Computed values

We ran SevenNet-0 (machine-learned potential) on zinc-blende CdTe and found that its isotropic shear modulus μ (Hill approximation) is 10.02 GPa, its modulus of elasticity (Hill average) is 27.39 GPa, its elastic stiffness c11 is 42.66 GPa, its elastic stiffness c12 is 30.12 GPa, its elastic stiffness c44 is 13.72 GPa and its Voigt-Reuss-Hill Poisson ratio ν_VRH is 0.367. In the lab, CdTe (F-43m) shows a shear modulus of 14.2 GPa, a Young's modulus of 37 GPa (zincblende), a C11 of 53.3 GPa (zinc blende), a C12 of 37.4 GPa (single crystal, 300 K), a C44 of 19.6 GPa (zincblende, 77 K) and a Poisson's ratio of 0.4.
When Ba3ZnP2S in P4/mmm is calculated with PET-MAD-S 1.6 (machine-learned potential), the isotropic shear modulus μ (Hill approximation) is 16.45 GPa, the modulus of elasticity (Hill average) is 43.09 GPa, the elastic stiffness c11 is 66.75 GPa, the elastic stiffness c12 is 33.53 GPa, the elastic stiffness c13 is 11.48 GPa and the elastic stiffness c33 is 92.37 GPa.
We ran Stillinger-Weber (force field) on HgCd4S5 in R3m and found that its isotropic shear modulus μ (Hill approximation) is 37.62 GPa, its modulus of elasticity (Hill average) is 93.99 GPa, its elastic stiffness c11 is 115.0 GPa, its elastic stiffness c12 is 38.00 GPa, its elastic stiffness c13 is 34.14 GPa and its elastic stiffness c33 is 120.0 GPa.
We ran PBEsol on Ba2InSbO6 in P4/mmm and found that its isotropic shear modulus μ (Hill approximation) is 79.91 GPa, its modulus of elasticity (Hill average) is 200.4 GPa, its elastic stiffness c11 is 273.6 GPa, its elastic stiffness c12 is 82.20 GPa, its elastic stiffness c13 is 71.87 GPa and its elastic stiffness c33 is 227.9 GPa.
When ordered Mg2Si0.5Ge0.5 in P4/mmm, #123 is calculated with PBEsol, the isotropic shear modulus μ (Hill approximation) is 43.70 GPa, the modulus of elasticity (Hill average) is 103.6 GPa, the elastic stiffness c11 is 110.8 GPa, the elastic stiffness c12 is 29.16 GPa, the elastic stiffness c13 is 24.78 GPa and the elastic stiffness c33 is 115.4 GPa.
We ran PET-MAD-S 1.6 (machine-learned potential) on Sc4InN5 in R-3m and found that its isotropic shear modulus μ (Hill approximation) is 143.6 GPa, its modulus of elasticity (Hill average) is 346.4 GPa, its elastic stiffness c11 is 408.1 GPa, its elastic stiffness c12 is 97.37 GPa, its elastic stiffness c13 is 87.56 GPa and its elastic stiffness c33 is 407.9 GPa.
We ran EAM (force field) on AgMo3 in Pm-3m and found that its isotropic shear modulus μ (Hill approximation) is 47.52 GPa, its modulus of elasticity (Hill average) is 129.2 GPa, its elastic stiffness c11 is 190.1 GPa, its elastic stiffness c12 is 135.3 GPa, its elastic stiffness c44 is 68.73 GPa and its Voigt-Reuss-Hill Poisson ratio ν_VRH is 0.360.
When ReO3-type WO3 is calculated with PBE, the isotropic shear modulus μ (Hill approximation) is 125.9 GPa, the modulus of elasticity (Hill average) is 319.8 GPa, the elastic stiffness c11 is 608.9 GPa, the elastic stiffness c12 is 43.80 GPa and the elastic stiffness c44 is 68.12 GPa.
We ran rigid-ion Morse (force field) on Sr2ZrTiO6 in P4/mbm and found that its isotropic shear modulus μ (Hill approximation) is 97.42 GPa, its modulus of elasticity (Hill average) is 243.9 GPa, its Γ-point frequency of the computational cell's topmost phonon branch is 948.9 cm-1, its configurational energy (I4/m ordering taken as zero) is 9.460 meV atom⁻¹, its Voigt-Reuss-Hill Poisson ratio ν_VRH is 0.252 and its polycrystalline P-wave velocity is 7.515 km/s.
We ran PBEsol on Ga3P2As in P3m1 and found that its isotropic shear modulus μ (Hill approximation) is 49.79 GPa, its modulus of elasticity (Hill average) is 123.6 GPa, its elastic stiffness c11 is 154.8 GPa, its elastic stiffness c12 is 47.15 GPa and its elastic stiffness c13 is 37.03 GPa.
We ran PBEsol on hexagonal WSi2 in P6222, #180 and found that its isotropic shear modulus μ (Hill approximation) is 157.0 GPa, its modulus of elasticity (Hill average) is 385.2 GPa, its elastic stiffness c11 is 452.5 GPa, its elastic stiffness c12 is 87.00 GPa, its elastic stiffness c13 is 149.4 GPa and its elastic stiffness c33 is 440.7 GPa. When WSi2 (I4/mmm) is measured, the shear modulus is 204 GPa and the Young's modulus is 468 GPa.
We ran PBEsol on rock-salt PbTe and found that its isotropic shear modulus μ (Hill approximation) is 27.35 GPa, its modulus of elasticity (Hill average) is 68.21 GPa, its elastic stiffness c11 is 126.0 GPa, its elastic stiffness c12 is 4.50 GPa and its elastic stiffness c44 is 14.96 GPa. When it is measured, the shear modulus is 21.1 GPa (300 K, ultrasonic pulse-echo), the Young's modulus is 54.1 GPa (300 K, ultrasonic pulse-echo), the C11 is 108 GPa (303.2 K, measured by Houston et al.), the C12 is 7.7 GPa (altaite, 298 K) and the C44 is 13 GPa (rock salt, 300 K).
We ran EDIP (force field) on open-framework Si (Si24) in Cmcm and found that its isotropic shear modulus μ (Hill approximation) is 25.66 GPa, its modulus of elasticity (Hill average) is 70.42 GPa, its relative energy (diamond lattice taken as zero) is 176.1 meV atom⁻¹, its Voigt-Reuss-Hill Poisson ratio ν_VRH is 0.372, its calculated Vickers hardness (empirical relation) is 3.875 GPa and its polycrystalline P-wave velocity is 7.763 km/s. In the lab, Si (Fd-3m) shows a shear modulus of 63.7 GPa (300 K, sqrt(C44(C11-C12)/2) from single-crystal constants), a Young's modulus of 165 GPa (single crystal, whisker), a Poisson's ratio of 0.22 (polycrystal, polysilicon) and a longitudinal speed of sound of 9.04 km/s. In the lab, Si (cubic, Fd-3m) shows a Knoop hardness of 1150 kgf/mm² (298 K).
We ran PET-OMAD-S (machine-learned potential) on Ge11 Pb1 in P3m1, #156 and found that its isotropic shear modulus μ (Hill approximation) is 31.25 GPa, its modulus of elasticity (Hill average) is 79.20 GPa, its elastic stiffness c11 is 100.0 GPa, its elastic stiffness c12 is 36.39 GPa, its elastic stiffness c13 is 29.70 GPa and its elastic stiffness c33 is 119.0 GPa.
We ran PBEsol on zinc-blende ScN in F-43m and found that its isotropic shear modulus μ (Hill approximation) is 43.97 GPa, its modulus of elasticity (Hill average) is 120.1 GPa, its E − E_rocksalt is 372.6 meV atom⁻¹, its Voigt-Reuss-Hill Poisson ratio ν_VRH is 0.366 and its polycrystalline P-wave velocity is 7.775 km/s.
We ran PET-OMat-S+D3(BJ) (machine-learned potential) on Bi1 Lu1 Ni1 in F-43m, #216 (in the LuNiSb lattice) and found that its isotropic shear modulus μ (Hill approximation) is 73.34 GPa, its modulus of elasticity (Hill average) is 183.3 GPa, its elastic stiffness c11 is 239.9 GPa, its elastic stiffness c12 is 62.89 GPa, its elastic stiffness c44 is 64.67 GPa and its Voigt-Reuss-Hill Poisson ratio ν_VRH is 0.249.
When MgCd7Se3Te5 in Cm is calculated with PET-OMAD-S (machine-learned potential), the isotropic shear modulus μ (Hill approximation) is 12.97 GPa, the modulus of elasticity (Hill average) is 35.32 GPa, the Voigt-Reuss-Hill Poisson ratio ν_VRH is 0.361, the polycrystalline P-wave velocity is 3.288 km/s, the isotropic aggregate VS is 1.531 km/s and the Debye temperature ΘD from the average sound velocity is 162.3 K.
We ran SevenNet-0 (machine-learned potential) on Co1 Zn1 Zr6 in Pm-3, #200 and found that its isotropic shear modulus μ (Hill approximation) is 16.01 GPa, its modulus of elasticity (Hill average) is 45.26 GPa, its elastic stiffness c11 is 112.9 GPa, its elastic stiffness c12 is 73.80 GPa and its elastic stiffness c44 is 14.00 GPa.
When Al8P3As5 in Pm is calculated with GFN1-xTB (tight binding), the isotropic shear modulus μ (Hill approximation) is 31.48 GPa, the modulus of elasticity (Hill average) is 81.91 GPa, the Voigt-Reuss-Hill Poisson ratio ν_VRH is 0.301, the calculated Vickers hardness (empirical relation) is 4.754 GPa, the polycrystalline P-wave velocity is 5.789 km/s and the isotropic aggregate VS is 3.090 km/s.
When Cd2 In1 O6 V1 in C2/m, #12 is calculated with MACE-MPA-0 (machine-learned potential), the isotropic shear modulus μ (Hill approximation) is 64.06 GPa, the modulus of elasticity (Hill average) is 169.6 GPa, the Voigt-Reuss-Hill Poisson ratio ν_VRH is 0.324, the polycrystalline P-wave velocity is 6.083 km/s, the isotropic aggregate VS is 3.105 km/s and the Debye temperature ΘD from the average sound velocity is 450.4 K.
We ran PET-OMat-S (machine-learned potential) on Ir1 Pt3 Si4 in Pm, #6 and found that its isotropic shear modulus μ (Hill approximation) is 78.24 GPa and its modulus of elasticity (Hill average) is 206.0 GPa.
We ran PET-OMat-S (machine-learned potential) on As1 Mn1 Na1 in P4/nmm, #129 and found that its isotropic shear modulus μ (Hill approximation) is 27.38 GPa, its modulus of elasticity (Hill average) is 66.66 GPa, its Voigt-Reuss-Hill Poisson ratio ν_VRH is 0.217, its polycrystalline P-wave velocity is 4.085 km/s, its isotropic aggregate VS is 2.455 km/s and its Debye temperature ΘD from the average sound velocity is 305.0 K.
We ran PET-OMat-S (machine-learned potential) on Ge9Si in R3m and found that its isotropic shear modulus μ (Hill approximation) is 44.21 GPa, its modulus of elasticity (Hill average) is 105.7 GPa, its Voigt-Reuss-Hill Poisson ratio ν_VRH is 0.195, its calculated Vickers hardness (empirical relation) is 6.675 GPa, its polycrystalline P-wave velocity is 4.926 km/s and its isotropic aggregate VS is 3.031 km/s.
When Al2 Ga1 In1 S6 in Cm, #8 is calculated with MACE-MPA-0 (machine-learned potential), the isotropic shear modulus μ (Hill approximation) is 17.56 GPa, the modulus of elasticity (Hill average) is 43.31 GPa, the Voigt-Reuss-Hill Poisson ratio ν_VRH is 0.233, the polycrystalline P-wave velocity is 4.218 km/s, the isotropic aggregate VS is 2.488 km/s and the Debye temperature ΘD from the average sound velocity is 279.9 K.
When ordered GaTe0.5Se0.5 in R3m, #160 is calculated with PBE+D3(BJ), the isotropic shear modulus μ (Hill approximation) is 18.81 GPa, the modulus of elasticity (Hill average) is 46.42 GPa, the elastic stiffness c11 is 81.04 GPa, the elastic stiffness c12 is 20.39 GPa and the elastic stiffness c13 is 12.26 GPa.
We ran SevenNet-0 (machine-learned potential) on Sn2HfSiO8 in Cmm2 and found that its isotropic shear modulus μ (Hill approximation) is 102.2 GPa and its modulus of elasticity (Hill average) is 262.4 GPa.
We ran PBE on zinc-blende HgSe in F-43m and found that its isotropic shear modulus μ (Hill approximation) is 13.68 GPa, its modulus of elasticity (Hill average) is 37.01 GPa, its elastic stiffness c11 is 51.41 GPa, its elastic stiffness c12 is 37.03 GPa and its elastic stiffness c44 is 21.02 GPa. In the lab, it shows a shear modulus of 14.8 GPa (isotropic average of measured elastic constants), a C11 of 62.2 GPa (zinc blende, 292 K, ultrasound), a C12 of 43.07 GPa (300 K, 10 MHz ultrasonic pulse-echo) and a C44 of 22.7 GPa (ultrasonic wave velocities).
When Ge4 Si1 Sn1 in C2, #5 is calculated with GFN1-xTB (tight binding), the isotropic shear modulus μ (Hill approximation) is 32.29 GPa, the modulus of elasticity (Hill average) is 80.33 GPa, the Voigt-Reuss-Hill Poisson ratio ν_VRH is 0.244, the calculated Vickers hardness (empirical relation) is 4.875 GPa, the polycrystalline P-wave velocity is 4.202 km/s and the isotropic aggregate VS is 2.445 km/s.
When AlBNP in P-6m2 is calculated with LDA, the isotropic shear modulus μ (Hill approximation) is 50.10 GPa, the modulus of elasticity (Hill average) is 124.9 GPa, the elastic stiffness c11 is 444.2 GPa, the elastic stiffness c12 is 156.4 GPa, the elastic stiffness c13 is 1.76 GPa and the elastic stiffness c33 is 29.19 GPa.
We ran PET-OMat-S (machine-learned potential) on Cu1 Mn6 Pt5 in Pmmm, #47 and found that its isotropic shear modulus μ (Hill approximation) is 54.05 GPa and its modulus of elasticity (Hill average) is 143.2 GPa.
We ran PET-OMAD-S (machine-learned potential) on Pb1 S1 in Fm-3m, #225 (in the PbSe lattice) and found that its isotropic shear modulus μ (Hill approximation) is 21.63 GPa, its modulus of elasticity (Hill average) is 54.35 GPa, its elastic stiffness c11 is 87.32 GPa, its elastic stiffness c12 is 12.19 GPa, its elastic stiffness c44 is 14.68 GPa and its Voigt-Reuss-Hill Poisson ratio ν_VRH is 0.257. As measured, unstrained Pb1 S1 (Fm-3m) has a shear modulus of 34.3 GPa (isotropic-solid value), a Young's modulus of 68.95 GPa (polycrystal, PECS sintered, resonant ultrasound spectroscopy) and a C12 of 29.8 GPa (300 K). As measured, unstrained Pb1 S1 (cubic, Fm-3m) has a C44 of 24.8 GPa. As measured, unstrained Pb1 S1 (galena, Fm-3m) has a C11 of 127 GPa (single crystal, 298 K) and a Poisson's ratio of 0.28 (isotropic mean value for mineral).
We ran MACE-MPA-0 (machine-learned potential) on RuNbN2 in R-3m and found that its isotropic shear modulus μ (Hill approximation) is 39.07 GPa, its modulus of elasticity (Hill average) is 111.9 GPa, its elastic stiffness c11 is 307.0 GPa, its elastic stiffness c12 is 260.3 GPa, its elastic stiffness c13 is 219.8 GPa and its elastic stiffness c33 is 473.1 GPa.